Crystal & Space group & System & Functional & Remark & Result & measured \\
\hline
rhombohedral ordered GaP$_{0.25}$As$_{0.75}$ & R3m, rhombohedral & biaxial ε$_{∥}$ = -0.5% in (0001) ∥ {111}_cubic & HSEsol & - & computed widest gap near the Fermi level 1.265 eV; computed gap between filled and empty levels 1.265 eV & GaP0.25As0.75 (alloy, F-43m): band gap = 1.72 eV (film, photoluminescence) \\
orthorhombic ordered W$_{0.5}$Mo$_{0.5}$O$_{3}$ & Cmm2, orthorhombic & N-for-O substitution (NO) (site 3 of 4), dopant: N, 4.17% & r²SCAN & - & computed widest gap near the Fermi level 0.611 eV; computed gap between filled and empty levels 0.544 eV & - \\
orthorhombic InAl$_{2}$PAs$_{2}$ & Imm2, orthorhombic & neutral Al vacancy (VAl) (next to 2 As and 2 P), simulation box of 30 atoms & GGA-PBE & doubtful: the moment doesn't fit the electron count, so bands are partly filled on this k-mesh & computed widest gap near the Fermi level 1.036 eV; computed gap between filled and empty levels 0.000 eV & - \\
trigonal SrMg$_{2}$N$_{2}$ & P$\bar{3}$m1, trigonal & - & AM05 & - & computed widest gap near the Fermi level 1.656 eV; computed gap between filled and empty levels 1.656 eV & - \\
GeAsSe & - & sheet & HSE03 & - & computed widest gap near the Fermi level 2.610 eV; computed gap between filled and empty levels 2.610 eV & - \\
type-VIII clathrate silicon & - & substitutional Al dopant (AlSi) (site 2 of 4), 1-in-46 replacement & PBE0 & - & computed widest gap near the Fermi level 1.386 eV; computed gap between filled and empty levels 0.881 eV; net spin moment of the cell 1 μB; largest spin moment on one atom 0.048 μB & Si (Fd-3m): band gap = 1.14 eV (undoped) \\
InGa2AlP4 & Amm2 & neutral In-on-Al antisite, 32-atom cell & LDA & - & computed widest gap near the Fermi level 1.116 eV; computed gap between filled and empty levels 1.116 eV & - \\
trigonal ordered In$_{0.5}$Al$_{0.5}$Sb & P3m1, trigonal & - & GGA-PBEsol & - & computed widest gap near the Fermi level 0.403 eV; computed gap between filled and empty levels 0.403 eV & - \\
rhombohedral GaBAs$_{2}$ & R3m, rhombohedral & Al-for-Ga substitution (AlGa), 1-in-7 replacement & HSE06@PBE & - & computed widest gap near the Fermi level 1.091 eV; computed gap between filled and empty levels 1.091 eV & - \\
orthorhombic silicon diselenide & Ibam, orthorhombic & - & HSE & - & computed widest gap near the Fermi level 2.415 eV; computed gap between filled and empty levels 2.415 eV & SiSe2 (phase not stated): band gap = 2.4 eV \\
tetragonal ordered Si$_{0.5}$Ge$_{0.5}$O$_{2}$ & P$\bar{4}$m2, tetragonal & neutral Si vacancy (VSi), simulation box of 24 atoms & rev-vdW-DF2 & - & computed widest gap near the Fermi level 1.149 eV; computed gap between filled and empty levels 0.000 eV & - \\
rhombohedral ordered In$_{0.5}$Al$_{1.5}$O$_{3}$ & R3, rhombohedral & Ge-for-Al substitution (GeAl) (site 2 of 3), 1-in-12 replacement & BLYP & - & computed widest gap near the Fermi level 3.011 eV; computed gap between filled and empty levels 0.000 eV & - \\
tetragonal NaSr$_{2}$LaTi$_{4}$O$_{12}$ & P$\bar{4}$2m, tetragonal & neutral Na on the Ti site (NaTi), simulation box of 40 atoms & HSE06+D3(BJ) & - & computed widest gap near the Fermi level 2.665 eV; computed gap between filled and empty levels 0.113 eV; net spin moment of the cell 3 μB; largest spin moment on one atom 0.498 μB & - \\
Pb2SeTe & R-3m & P substituting for Se, 1 in 7 & GGA-PBE & - & computed widest gap near the Fermi level 0.543 eV; computed gap between filled and empty levels 0.000 eV & undoped PbSe0.5Te0.5 (alloy, Fm-3m): band gap = 0.3 eV (300 K, optical gap) \\
tetragonal Ba$_{2}$ZrPbO$_{6}$ & I4/m, tetragonal & N-for-O substitution (NO) (4-fold site), dopant: N, 8.33% & HSE & - & computed widest gap near the Fermi level 2.010 eV; computed gap between filled and empty levels 2.010 eV; net spin moment of the cell 1 μB; largest spin moment on one atom 0.590 μB & - \\
triclinic Al$_{3}$InGa$_{2}$N$_{6}$ & P1, triclinic & - & HSEsol & - & computed widest gap near the Fermi level 3.409 eV; computed gap between filled and empty levels 3.409 eV & - \\
rutile (titanium dioxide) & - & - & r²SCAN & - & computed widest gap near the Fermi level 2.375 eV; computed gap between filled and empty levels 2.375 eV & band gap = 3.0 eV (rutile, direct) \\
rhombohedral zinc silicon nitride & R3m, rhombohedral & Ge-for-Si substitution (GeSi), 1-in-7 replacement & GGA-PBEsol & - & computed widest gap near the Fermi level 0.397 eV; computed gap between filled and empty levels 0.397 eV & - \\
Sb6SSe4Te4 & Cm & neutral S interstitial, 30-atom cell & HSE06@PBE & - & computed widest gap near the Fermi level 0.561 eV; computed gap between filled and empty levels 0.561 eV & - \\
Sb4Te5Se & P1 & - & PBE0@PBE & - & computed widest gap near the Fermi level 0.810 eV; computed gap between filled and empty levels 0.810 eV & - \\
wulfenite (lead molybdate) & - & - & HSEsol & - & computed widest gap near the Fermi level 3.754 eV; computed gap between filled and empty levels 3.754 eV & - \\
tetragonal ordered Hf$_{0.75}$Zr$_{0.25}$O$_{2}$ & P$\bar{4}$2m, tetragonal & neutral O vacancy (VO) (next to 2 Hf), simulation box of 24 atoms & GGA-PBEsol & - & computed widest gap near the Fermi level 2.743 eV; computed gap between filled and empty levels 1.323 eV & - \\
trigonal ordered GaSe$_{0.5}$S$_{0.5}$ & P3m1, trigonal & neutral S vacancy (VS) (site 1 of 4), simulation box of 48 atoms & PBE+D3(BJ) & - & computed widest gap near the Fermi level 0.524 eV; computed gap between filled and empty levels 0.524 eV & - \\
monoclinic Li$_{4}$PH & C2/c, monoclinic & neutral H vacancy (VH), simulation box of 24 atoms & r²SCAN & - & computed widest gap near the Fermi level 0.323 eV; computed gap between filled and empty levels 0.323 eV & - \\
Li3As & Fm-3m & neutral Li vacancy (next to 4 As and 4 Li), 64-atom cell & LDA & - & computed widest gap near the Fermi level 1.145 eV; computed gap between filled and empty levels 0.000 eV & - \\
HfTiZr2O8 & C222 & neutral O vacancy (next to 1 Hf, 1 Ti and 1 Zr), 36-atom cell & GGA-PBEsol & - & computed widest gap near the Fermi level 2.863 eV; computed gap between filled and empty levels 0.179 eV & - \\
orthorhombic ordered Hf$_{0.5}$Ti$_{0.5}$O$_{2}$ & Pmc2$_{1}$, orthorhombic & Zr-for-Hf substitution (ZrHf), 1-in-4 replacement & HSE & - & computed widest gap near the Fermi level 4.331 eV; computed gap between filled and empty levels 4.331 eV & Hf0.5Ti0.5O2 (orthorhombic, Pbcn): optical gap = 3.42 eV (film, annealed, indirect allowed transition, XPS Hf:Ti 0.38:0.62, optical absorption) \\
3R-zinc indium sulfide & - & neutral S vacancy (VS) (next to 4 In), simulation box of 28 atoms & LDA & - & computed widest gap near the Fermi level 0.672 eV; computed gap between filled and empty levels 0.672 eV & undoped ZnIn2S4 (R3m): band gap = 2.86 eV (300 K, direct, allowed, optical) \\
rhombohedral VCoNiSi$_{3}$ & R3m, rhombohedral & - & LAK & - & computed widest gap near the Fermi level 0.547 eV; computed gap between filled and empty levels 0.547 eV & - \\
2H-tungsten diselenide & - & - & LDA & - & computed widest gap near the Fermi level 0.928 eV; computed gap between filled and empty levels 0.928 eV & band gap = 1.2 eV (n-type) \\
cubic strontium titanate & Pm$\bar{3}$m, cubic & In-for-Ti substitution (InTi), 1-in-8 replacement & r²SCAN & - & computed widest gap near the Fermi level 2.295 eV; computed gap between filled and empty levels 0.000 eV & undoped SrTiO3 (cubic perovskite, Pm-3m): band gap = 3.2 eV \\
In2Al3Sb2As3 & Cm & Te substituting for Sb (next to 1 Al and 3 In), 1 in 6 & r²SCAN & - & computed widest gap near the Fermi level 0.617 eV; computed gap between filled and empty levels 0.000 eV & - \\